LDA gives cubic NiFe (No. 221) a net magnetic moment of 1.6 μB per atom. In the lab, NiFe (alloy, Fm-3m) shows a saturation moment per atom of 1.64 μB (magnetic induction).